Computed values

ordered In0.2Ga0.4Al0.4N [Cm]
functional: PET-MAD-S 1.6+D3(BJ) (machine-learned potential)
remark: without LO-TO splitting
highest-frequency Γ mode without LO–TO splitting: 745 1/cm

Sc4Se3Te3 [C2]
functional: PET-OMAD-S (machine-learned potential)
remark: without LO-TO splitting
highest-frequency Γ mode without LO–TO splitting: 246 1/cm

ordered InTe0.5Se0.25S0.25 [P3m1]
functional: PET-MAD-S 1.6+D3(BJ) (machine-learned potential)
remark: without LO-TO splitting
highest-frequency Γ mode without LO–TO splitting: 245 1/cm

tetragonal barium metatitanate [P4mm], +1% biaxial strain in the (001) plane
functional: GGA-PBEsol
remark: without LO-TO splitting
highest-frequency Γ mode without LO–TO splitting: 501 1/cm
measured: unstrained BaTiO3 (P4mm): highest zone-centre phonon 515 cm⁻¹ (single crystal, Raman)

GaO8Sc3Zn2 [R-3m]
functional: MACE-MPA-0 (machine-learned potential)
remark: without LO-TO splitting
highest-frequency Γ mode without LO–TO splitting: 615 1/cm

Al2PAs [Cm]
functional: GFN1-xTB (tight binding)
remark: without LO-TO splitting
highest-frequency Γ mode without LO–TO splitting: 400 1/cm

rock-salt lanthanum monosulphide
functional: GGA-PBE
remark: without LO-TO splitting
highest-frequency Γ mode without LO–TO splitting: 253 1/cm

Zn2SeTe [P2]
functional: Stillinger-Weber (force field)
remark: doubtful: it relaxed to a cell whose proportions differ from the given one's by over 8%; without LO-TO splitting
highest-frequency Γ mode without LO–TO splitting: 293 1/cm